DFT results

Ga3AlPAs3 in Pmm2 by DFT-HSE06 => calculated Eg (direct) 1.804 eV
Ag₂TlNaTe₂ in No. 164, at the lattice parameters of NaTlAu₂Te₂ by B1WC => calculated Eg (direct) 1.112 eV
Tl₂K₂Rb₃CsTe₄ in No. 6 by DFT-HSE06 => calculated Eg (direct) 2.272 eV
Bi₂SSe₂ in No. 166 by DD-RSH-CAM => calculated Eg (direct) 0.755 eV
AlInN₂ in No. 166, under 2.5 GPa by DD-PBE0 => calculated Eg (direct) 3.479 eV; vs experiment: Al0.5In0.5N (alloy, wurtzite, P63mc): optical gap = 2.56 eV (film, sputtered on sapphire, degenerate n-type 10^20-10^21 cm-3, Burstein-Moss shifted)
CdGe2I6 in C2/m by HISS => calculated Eg (direct) 3.222 eV
SbTaO₄ in No. 88 by DFT-HSE06 => calculated Eg (direct) 3.745 eV, orientationally averaged effective hole mass (harmonic average) 0.999 mₑ; vs experiment: SbTaO4 (Pna21): band gap = 3.7 eV (powder, diffuse reflectance)
MgCO3 in P321, -2% uniaxial strain along [0001] by B1WC => calculated Eg (direct) 6.873 eV